DFT results

compound	symmetry	system	theory	remark	result	lab value
orthorhombic CuSn$_4$	Ccce	+2% biaxial strain in the (001) plane	DFT-LDA	doubtful	density of states N(E) averaged over approximately E$_F$ ± 0.2 eV 0.410 states/eV per atom	-
monoclinic scandium aluminate	C2/c	at 12 GPa	r2SCAN meta-GGA	-	lattice parameter a 8.610 angstrom; length of lattice vector b 5.061 angstrom; c-axis length 4.988 angstrom; density ρ 4.453 g cm⁻³; nearest-neighbor distance averaged over all atoms 1.878 angstrom; shortest bond length from Al to its first coordination sphere 1.841 angstrom	ScAlO3 (perovskite, Pnma) at ambient pressure: density = 4.28 g/cm³
monoclinic Ge$_2$Bi$_2$Te$_5$	Cm	-	optB88-vdW	-	formation energy -0.13 eV/atom	Ge2Bi2Te5 (P-3m1): formation enthalpy = -210 kJ/mol (powder, 298 K, EMF of concentration cells)
trigonal TaNF	P3m1	-	rev-vdW-DF2	-	formation energy -1.59 eV/atom	-
rutile tin dioxide	-	+1.5% biaxial strain in the (001) plane, other dimensions held	DFT (PBE)	-	electron band mass 0.15 m0	unstrained SnO2 (P42/mnm): electron mass = 0.3 m_e (density-of-states)
orthorhombic Na$_2$HgSiO$_4$	C222$_1$	-	DFT (PBEsol)	-	calculated direct gap E$_g$,dir 1.738 eV	-
GeZr2O6	C2	+1.5% uniaxial strain along [001], other dimensions held	DFT (PBE)	-	nearest-neighbor distance averaged over all atoms 1.853 angstrom; shortest bond length from O to its first coordination sphere 1.774 angstrom; first-shell O bond distance (max.) 1.969 angstrom	-
K2NiF4-type Sr$_2$ZrO$_4$	-	at 12 GPa	DFT (PBE)	-	mean atomic volume 14.6 A^3/atom	-
tetragonal SrPbBr$_4$	P4/nmm	-	r2SCAN+D3(BJ)	-	calculated VBM–CBM gap 3.00 eV	-
monoclinic MnFe$_4$Ni$_5$	P2/m	-	MACE-MPA-0 (machine-learned potential)	-	formation energy -0.05 eV/atom	-
SrZrO2Te	P4/mmm	-	GW (G0W0 from PBEsol)	-	calculated VBM–CBM gap 2.27 eV	-
TaTiRu3Co3	P4mm	-	MACE-MPA-0 (machine-learned potential)	-	formation energy -0.20 eV/atom	-